Q: What does PBE0@PBE give for rhombohedral GeSiC2 in No. 160 (-0.5% isotropic strain within the (11-20) plane)?
A: The computed band gap is 2.85 eV.

Task: estimate the r2SCAN meta-GGA result for rhombohedral silver chromium disulfide (AgCrS2) in No. 160.
Answer: elastic stiffness c44 21.80 GPa, highest spin moment of any atom 3.042 μ_B, Poisson's ratio (Voigt–Reuss–Hill average) 0.331, longitudinal acoustic velocity (polycrystalline average) 5.058 km s⁻¹, transverse elastic wave velocity in the polycrystal 2.541 km s⁻¹ and Debye temperature from elastic wave velocities 322.1 K
Measurements on it find an ordered moment of 2.66 μB (for Cr, 1.5 K, neutron powder diffraction).